First-principles data

| Formula | Symmetry | Case | Theory | Remark | Result | observed |
|---|---|---|---|---|---|---|
| Cd4Al2PNO4 | Cm | - | r2SCAN+D3(BJ) | - | mean atomic volume 15.2 Å3/atom | - |
| RbTlGe₂Cl₆ | R3, no. 146 | - | PET-OMAD-S (machine-learned potential) | - | bulk modulus B_0 10 GPa | - |
| Ge₂Si₃ | Imm2, no. 44 | - | TASK | - | calculated band gap E_g 0.85 eV | - |
| Na2CuNbS4 | I-42m | - | HSE06 | - | calculated lowest direct band-gap energy E_dir 2.477 eV | - |
| Ti₂AgAl₃ | R3̄m, no. 166 | - | EAM (force field) | doubtful: it relaxed to a cell whose proportions differ from the given one's by over 8% | elastic tensor component C44 29.22 GPa; isotropic Poisson ratio (VRH) 0.352; polycrystalline longitudinal elastic wave velocity v_l 5.134 km/s; transverse elastic wave velocity in the polycrystal 2.455 km/s; Debye temperature from elastic wave velocities 316.1 K | - |
| niobium disulfide | R3̄m, no. 166 | at 1 gigapascals | GFN1-xTB (tight binding) | - | lowest zone-center optical phonon frequency (negative if imaginary) 165.2 1/cm | - |
| Sn₃AuN | Pm3̄m, no. 221 | - | GGA-PBEsol | doubtful | density of states within about 0.2 eV of the Fermi energy 0.694 states/eV per atom | - |
| barium oxide | P6₃mc, no. 186 | at the lattice parameters of PbO | rVV10 | without LO-TO splitting | top zone-centre optical mode 395 1/cm | unstrained BaO (Fm-3m): highest zone-centre phonon = 146 cm⁻¹ (infrared TO mode) |
| MgRhCuGa | F-43m | - | HSE12s | - | elastic tensor component C44 76.92 GPa; isotropic Poisson ratio (VRH) 0.364 | - |
| Mn₂FeSn | F4̄3m, no. 216 | - | LDA | - | magnetic moment 1.89 μB/atom | Mn2FeSn (alloy, P63/mmc): saturation moment per atom = 1.045 μB (5 K, neutron powder diffraction) |
| Bi₃SbO₂Se₄ | Cm, no. 8 | - | r2SCAN+D3(BJ)-ATM | - | calculated lowest direct band-gap energy E_dir 1.499 eV | - |
| BiSbSe₂Te | P2₁/m, no. 11 | at 2 gigapascals | PBEsol+D3(BJ) | - | mean atomic volume 26.8 Å3/atom | - |